Computed values

With r2SCAN+U, we obtain for clinopyroxene CaCoSi2O6 a volume per atom of 11.1 Å³ per atom. As measured, CaCoSi2O6 (C2/c) has a volume of 11.09 Å³/atom (diffraction).
Calculations on CaFeO(AsO4) in C2/c with r2SCAN+rVV10 yield a volume per atom of 11.9 Å³ per atom.
With r2SCAN+rVV10, we obtain for ordered K0.5Na0.5MnO2 in C2/m a volume per atom of 12.4 Å³ per atom.
Calculations on Gd4C2H2Se in R3m with DFT-r2SCAN yield a volume per atom of 16.9 Å³ per atom.
Calculations on RbPaF6 in Cmme with DFT-r2SCAN yield a volume per atom of 18.0 Å³ per atom. In experiments on it, the volume is 17.73 Å³/atom (diffraction).
With DFT-r2SCAN, we obtain for Sc3HgN in Pm-3m a volume per atom of 17.3 Å³ per atom.
Calculations on La2ZnPtO6 in P21/c with DFT-r2SCAN yield a volume per atom of 12.6 Å³ per atom.
With r2SCAN+rVV10, we obtain for rocksalt lutetium nitride a volume per atom of 13.2 Å³ per atom. Measurements on LuN (Fm-3m) find a volume of 13.53 Å³/atom (diffraction).